{"compound": "Pd3Ge", "space_group": "Pbam", "method": "a learned potential, on a structure that the potential relaxed and DFT didn't", "V_MLIP (MLIP-relaxed geometry, not DFT-relaxed) [Å³/atom]": 15.05, "MLIP formation energy (MLIP-relaxed structure, no DFT relaxation) [eV/atom]": -0.340, "energy relative to competing phases from a machine-learning potential, on a geometry optimized with the potential but not with DFT [meV per atom]": 160}
{"compound": "HfBF", "space_group": "P-3m1", "method": "r2SCAN+rVV10, from the optical spectrum", "free-carrier plasma energy [eV]": 4.10}
{"compound": "delafossite CuGaO2", "space_group": "R-3m", "method": "r2SCAN", "remark": "without LO-TO splitting", "highest-frequency Γ mode without LO–TO splitting [1/cm]": 726, "observed": "highest zone-centre phonon 729 cm⁻¹ (rhombohedral delafossite, Raman spectroscopy)"}
{"compound": "tetragonal SrZnCl4", "space_group": "No. 88", "method": "HSE06", "calculated lowest direct bandgap [eV]": 6.06}
{"compound": "trigonal LaSbSiO6", "space_group": "No. 149", "method": "HSE06", "calculated E_gap [eV]": 5.80}
{"compound": "orthorhombic CaAuAsO4", "space_group": "No. 63", "method": "r2SCAN", "magnetic moment [Bohr magnetons per atom]": 0.00}
{"compound": "cubic NiIrZn2", "space_group": "No. 225", "system": "compare: structure", "method": "PBEsol against the same structure", "ΔE (PBEsol) with respect to the trial's reported lower-lying structure [meV per atom]": 15}
{"compound": "tetragonal TiRuH", "space_group": "No. 123", "method": "r2SCAN", "calculated E_gap [eV]": 0.00}
{"compound": "hexagonal ZnAl", "space_group": "No. 187", "method": "PBEsol", "magnetic moment [Bohr magnetons per atom]": 0.00}
{"compound": "CsF3", "space_group": "R-3m", "method": "G0W0@r2SCAN, before the exciton", "calculated fundamental gap from G0W0 without electron–hole interaction [eV]": 6.42}
{"compound": "hexagonal HfAs", "space_group": "No. 194", "method": "phonons alone in PBEsol, at 300 K", "electronic mean free path ℓ at T = 300 K [nm]": 4.6}
{"compound": "Sr3As10P4", "space_group": "P21/c", "method": "HSE06", "calculated lowest direct bandgap [eV]": 1.90}